ordered HgS0.5Se0.5 (space group P3m1) | PET-OMAD-S (machine-learned potential) | cell volume per atom 27 A^3/atom
LaAlO3 (space group I4/mcm), +1% uniaxial strain along [001] | DFT (PBE) | cell volume per atom 11 A^3/atom [experimental value: unstrained LaAlO3 (Pm-3m): volume 11.08 Å³/atom (diffraction)]
intermetallic NbAg (space group Pmma), using the NbRh cell parameters | r2SCAN meta-GGA | electronic density of states near the Fermi level (within about 0.2 eV) 0.630 states/eV per atom | average Fermi velocity 5.003 10⁵ m/s
4H-SiC (space group P63mc) | SevenNet-0 (machine-learned potential) | formation energy -0.3 eV per atom [experimental value: formation enthalpy -66.6 kJ/mol (4H)]